First-principles data

Q: What does PBE+D3(BJ) give for WSSe [#160]?
A: The average volume per atom is 19 Å3/atom.

Task: estimate the rev-vdW-DF2 result for Bi substituting for Se (site 2 of 2) in WMo3Se4Te4 [P-6m2] (8.33% Bi) (remark: doubtful).
Answer: net spin magnetisation per cell 0.254 μB and largest atomic spin magnetic moment 0.036 μB

Task: estimate the HSEsol result for Bi2O2Se(100) surface [#139] (film 7.7 angstroms in thickness).
Answer: electron affinity (EA) 3.3 eV

Task: estimate the DFT (PBEsol) result for TaW(010) surface [#67] (film 6.9 angstroms in thickness).
Answer: N(E) within ~0.2 eV of EF 0.974 states/eV per atom

Task: estimate the DFT (PBE) result for a (11-20) film of NbN (about 9 Å thick, with Ta for the outermost Nb).
Answer: vacuum work function 4.5 eV

Task: estimate the r2SCAN+D4 result for chalcopyrite AgGaS2(110) surface [#122] (film 8.2 angstroms in thickness).
Answer: specific surface energy 0.6 J/m2

Q: What does DFT (PBEsol) give for a (001)-oriented film of TaC (around 9 angstroms thick, outermost tantalum swapped out for zirconium)?
A: The vacuum work function is 3.2 eV.

Q: What does DFT (PBEsol) give for a sheet of CdPO3?
A: The ionization potential is 7.6 eV.

Q: What does PET-OMat-S+D3(BJ) (machine-learned potential) give for W3MoSe5STe2 [#6]?
A: The average volume per atom is 21 Å3/atom.

Task: estimate the DFT-LDA result for SnGe4Si(11-20) surface [#156] (H-passivated thin film, t = 6.2 Å).
Answer: ionization potential 4.7 eV

Task: estimate the DFT (PBE) result for CdHgSTe(11-20) surface [#160] (film 6.7 angstroms in thickness).
Answer: electron affinity (EA) 4.4 eV

Q: What does DFT (PBE) give for trirutile MgTa2O6?
A: The theoretical band gap is 2.9 eV.
As measured, it has an optical gap of 4.28 eV (at an unstated temperature, from the absorption edge in transmission, on a single crystal).